pyrochlore Lu2V2O7 (Fd-3m): calculated and measured properties

Curie temperature
- calculated, r2SCAN+U: 60 K
- calculated, r2SCAN+U+rVV10 fit to orders, Monte Carlo: 60 K
- calculated, r2SCAN+U fit to orders, Monte Carlo: 60 K
- calculated, HSE06 fit to orders, Monte Carlo, by the fit to orders in HSE06: 36 K
- experiment: 72 K (by low-field magnetisation measurements, on a polycrystal)
- experiment: 72.5 K (pyrochlore)
- experiment: 73 K (pyrochlore)
- experiment: 74 K (pyrochlore)

Lattice constant a
- calculated, DFT-r2SCAN: 9.899 Å
- calculated, PBE+U: 9.98 Å
- experiment: 9.923 Å (cubic)
- experiment: 9.937 Å (powder XRD)
- experiment: 9.94 Å (powder XRD)

Net moment
- calculated, vdW-DF2: 0.182 μB/atom
- calculated, PBE+U: 0.182 μB/atom
- calculated, LDA+U: 0.182 μB/atom
- calculated, r2SCAN-L: 0.182 μB/atom
- calculated, r2SCAN+U: 0.182 μB/atom
- calculated, LAK: 0.182 μB/atom
- calculated, revTPSS: 0.182 μB/atom
- calculated, PBE0: 0.182 μB/atom
- calculated, DFT-PBEsol: 0.182 μB/atom
- calculated, DFT-HSE06: 0.182 μB/atom
- calculated, DFT-r2SCAN: 0.182 μB/atom
- calculated, r2SCANh: 0.182 μB/atom
- calculated, r2SCAN+D3(BJ): 0.182 μB/atom
- calculated, PBEsol+U: 0.182 μB/atom
- experiment: 0.176 μB/atom (at 5 K, by magnetisation measurements, on a polycrystal)

Curie-Weiss temperature
- calculated, r2SCAN+U: 86 K
- calculated, r2SCAN+U+rVV10 fit to orders: 86 K
- calculated, r2SCAN+U fit to orders: 86 K
- experiment: 97.4 K (from the high-temperature magnetic susceptibility, on a powder)